{"formula": "FeF2", "sg": "I4/mmm", "xc": "PBEsol", "lattice constant a [Å]": 3.538, "lattice constant c [Å]": 5.060, "density [g/cm³]": 4.920, "mean distance to the nearest neighbour [Å]": 2.175, "measured": "FeF2 (rutile, P42/mnm): density = 4.28 g/cm³"}
{"formula": "ordered In₀.₆₂₅Ga₀.₃₇₅Se", "sg": "P3m1, trigonal", "xc": "r2SCAN+D3(BJ)", "lattice constant a [Å]": 3.915, "lattice constant c [Å]": 33.34, "density [g/cm³]": 5.310, "mean distance to the nearest neighbour [Å]": 2.569}
{"formula": "Cu₄La₃Sn₄", "sg": "I-43m, cubic", "xc": "PBEsol", "lattice constant a [Å]": 7.924, "density [g/cm³]": 7.648, "mean distance to the nearest neighbour [Å]": 2.734}
{"formula": "TaV₂", "sg": "Cmmm, orthorhombic", "case": "-0.8% [100] uniaxial strain", "xc": "r2SCAN", "lattice constant a [Å]": 4.367, "lattice constant b [Å]": 13.17, "lattice constant c [Å]": 3.121, "density [g/cm³]": 10.46, "mean distance to the nearest neighbour [Å]": 2.629, "shortest distance from Ta to its first shell of neighbours [Å]": 2.686}
{"formula": "O₁₆SeSr₂TeV₄", "sg": "C2/m, monoclinic", "case": "1.5 GPa", "xc": "r2SCAN", "lattice constant a [Å]": 16.48, "lattice constant b [Å]": 5.715, "lattice constant c [Å]": 8.384, "density [g/cm³]": 3.984, "mean distance to the nearest neighbour [Å]": 1.804, "shortest distance from O to its first shell of neighbours [Å]": 1.648}
{"formula": "Ru₃Si₃WZr₂", "sg": "Amm2, orthorhombic", "case": "(001) in-plane biaxial strain of +3%", "xc": "r2SCAN", "lattice constant a [Å]": 3.845, "lattice constant b [Å]": 11.30, "lattice constant c [Å]": 6.484, "density [g/cm³]": 8.882, "mean distance to the nearest neighbour [Å]": 2.532, "shortest distance from Si to its first shell of neighbours [Å]": 2.433}
{"formula": "Be₃HgS₇Zn₃", "sg": "R3m, rhombohedral", "xc": "HSE06", "lattice constant a [Å]": 3.694, "lattice constant c [Å]": 64.58, "density [g/cm³]": 4.231, "mean distance to the nearest neighbour [Å]": 2.202}
{"formula": "Ca3Au2AgTl3", "sg": "P-62m", "case": "-1.5% biaxial strain in the (0001) plane", "xc": "r2SCAN", "lattice constant a [Å]": 8.014, "lattice constant c [Å]": 3.921, "density [g/cm³]": 9.404, "mean distance to the nearest neighbour [Å]": 2.994, "shortest distance from Ca to its first shell of neighbours [Å]": 3.129, "longest distance from Ca to its first shell of neighbours [Å]": 3.921}
{"formula": "Ba3SrTa4Ir4", "sg": "I4mm", "xc": "r2SCAN", "lattice constant a [Å]": 6.424, "density [g/cm³]": 10.07, "mean distance to the nearest neighbour [Å]": 2.896}
{"formula": "Hg₄Se₂Te₃Zn", "sg": "I-4m2, tetragonal", "case": "(001) in-plane biaxial strain of -1%", "xc": "r2SCAN", "lattice constant a [Å]": 4.432, "lattice constant c [Å]": 32.11, "density [g/cm³]": 7.417, "mean distance to the nearest neighbour [Å]": 2.698, "shortest distance from Se to its first shell of neighbours [Å]": 2.697, "longest distance from Se to its first shell of neighbours [Å]": 2.699}
{"formula": "CH₃Cl₃Sn", "sg": "Pnma, orthorhombic", "case": "2 GPa", "xc": "HSE06+D3", "lattice constant a [Å]": 6.092, "lattice constant b [Å]": 9.179, "lattice constant c [Å]": 9.983, "density [g/cm³]": 2.857, "mean distance to the nearest neighbour [Å]": 1.676, "shortest distance from H to its first shell of neighbours [Å]": 1.084, "measured": "CH3Cl3Sn (Pnma): a = 6.411, b = 9.564, c = 10.637 Å (293 K, diffraction, on the paper's own axes)"}
{"formula": "Co₃GeSi", "sg": "Cmcm, orthorhombic", "case": "(001) in-plane biaxial strain of -0.8%", "xc": "PBEsol", "lattice constant a [Å]": 2.775, "lattice constant b [Å]": 11.53, "lattice constant c [Å]": 7.258, "density [g/cm³]": 7.939, "mean distance to the nearest neighbour [Å]": 2.289, "shortest distance from Si to its first shell of neighbours [Å]": 2.256}